Computed values

1. NbWGe4 (P4/mmm): PBEsol mass density 10.20 g/cm3, mean NN distance 2.713 angstrom, cell parameter a 3.330 angstrom, c-axis lattice parameter 8.327 angstrom, mean bond length between the Nb site and its 10 nearest neighbours 2.747 angstrom
2. A15 trivanadium silicide (Pm-3n, No. 223): LDA density of states within about 0.2 eV of the Fermi energy 1.522 states/eV per atom
3. Al2PAs (P-4m2, No. 115): PBEsol volume per atom 21.6 Å³/atom
4. zinc oxide, +2.25% strain applied along the [0001] axis: PBEsol bulk modulus K 142 GPa; vs experiment: unstrained ZnO (wurtzite, P63mc): bulk modulus 144 GPa (Voigt average from measured single-crystal stiffnesses)
5. B2 CoGa (Pm-3m): PBEsol volume per atom 11.5 Å³/atom; vs experiment: volume 11.92 Å³/atom (diffraction)
6. Pt2Si (I4/mmm), +3% biaxial strain in the (001) plane: r2SCAN (remark: without LO-TO splitting) ω_max(Γ) 329 cm^-1
7. wolframite InTaO4 (P2/c): mBJ mh* (harmonic average over directions) 2.371 m_e
8. cubic scandium fluoride: r2SCAN (remark: doubtful) mh* (harmonic average over directions) 3.726 m_e
9. aluminum nitride: PBE+D3(BJ) electron band mass 0.30 m_e
10. YGaN2 (P-4m2), -3% biaxial strain in the (001) plane: PBE volume per atom 14.6 Å³/atom
11. shandite-type Ni3Sn2S2 (R-3m), +2.4% uniaxial strain along [0001]: LDA+SOC density of states within about 0.2 eV of the Fermi energy 0.546 states/eV per atom
12. PtRhCu6 (P-6m2, No. 187): LDA (VWN) density of states within about 0.2 eV of the Fermi energy 0.577 states/eV per atom
13. LiNbO2 (P63/mmc), -0.75% biaxial strain in the (0001) plane: LAK theoretical E_gap 1.97 eV
14. alpha-quartz silica (P3121, No. 152): PBEsol (remark: without LO-TO splitting) ω_max(Γ) 1140 cm^-1; vs experiment: highest zone-centre phonon 1157 cm⁻¹ (1.5 K, infrared reflectivity fit)
15. rock-salt scandium arsenide: LDA Poisson's ratio (Hill) 0.248, longitudinal wave velocity of the polycrystalline aggregate 5.898 km s⁻¹, polycrystalline shear wave velocity 3.415 km s⁻¹, elastic-constant Debye temperature TD 420.6 K
16. K3Sb (P63/mmc): WC (remark: doubtful) mh* (harmonic average over directions) 1.472 m_e
17. gallium phosphide: PBEsol cell parameter a 5.437 angstrom, mass density 4.162 g/cm3, mean NN distance 2.354 angstrom, minimum first-shell coordination distance d_min of Ga 2.354 angstrom, longest Ga bond length in the first coordination shell 2.354 angstrom; vs experiment: a = 5.44 Å (zincblende, 298 K), density 4.138 g/cm³ (zinc blende)
18. Sc4Ni3PdSb4 (P-43m): PBEsol volume per atom 19.0 Å³/atom
19. cadmium telluride, under biaxial strain of -2% in the (001) plane: LDA volume per atom 32.2 Å³/atom; vs experiment: unstrained CdTe (F-43m): volume 34.01 Å³/atom (diffraction)
20. InGaPSb (P4mm, No. 99): PBEsol lowest zone-centre optic mode frequency (negative when imaginary) 19.72 cm^-1
21. B2 cobalt aluminide (Pm-3m, No. 221): r2SCAN bulk resistivity at room temperature 3.5 μΩ cm; vs experiment: resistivity 14 μΩ cm (295 K)
22. B1 calcium sulfide: LDA mh* (harmonic average over directions) 0.448 m_e, Voigt–Reuss–Hill shear modulus 45.45 GPa, modulus of elasticity (Hill average) 111.5 GPa, elastic stiffness c11 156.1 GPa, elastic stiffness c12 23.78 GPa, elastic stiffness c44 35.20 GPa
23. Ga2AlN3 (P3m1, No. 156), under biaxial strain of +2% in the (0001) plane: MACE-MPA-0+D3(BJ) (machine-learned potential) volume per atom 11.4 Å³/atom
24. Cu3Au-type VIr3: r2SCAN+rVV10 volume per atom 13.8 Å³/atom; vs experiment: volume 13.83 Å³/atom (diffraction)
25. α-magnesium antimonide, under biaxial strain of -3% in the (0001) plane: r2SCAN strain component in the direction normal to (0001) 1.524 %
26. Mg6BiAs3 (Cm): PBEsol ΔHf -0.49 eV/atom
27. LaPdPb2 (P4/mmm, No. 123): LDA (VWN) (remark: doubtful: it includes the strain energy of another functional's geometry) E_mix (ref. LaPb3 and LaPd3, both Pm-3m) 169.5 meV per atom
28. SiGe3O8 (Immm): rigid-ion Morse (force field) E_mix (ref. GeO2 and SiO2, both P42/mnm) 12.64 meV per atom
29. α-hafnium: PW91 density of states within about 0.2 eV of the Fermi energy 0.809 states/eV per atom, directionally averaged bare plasma frequency 4.159 eV, ħω_p,ab 4.091 eV, Drude plasma frequency for light polarized along c 4.292 eV, ρ0λ averaged over transport directions 13.85 10⁻¹⁶ Ω m², ρ0λ within the basal plane 15.22 10⁻¹⁶ Ω m²
30. CsAu3Te2 (P-3m1, No. 164), constrained to the CsAu3Se2 lattice: HSE06@PBE theoretical smallest direct gap 2.251 eV
31. ZnTe (F-43m), at 1 GPa: PBEsol bulk modulus K 57 GPa; vs experiment: ZnTe (zincblende, F-43m) at ambient pressure: bulk modulus 51 GPa
32. LiPd2Sn (Fm-3m, No. 225): r2SCAN+rVV10 theoretical E_gap 0.00 eV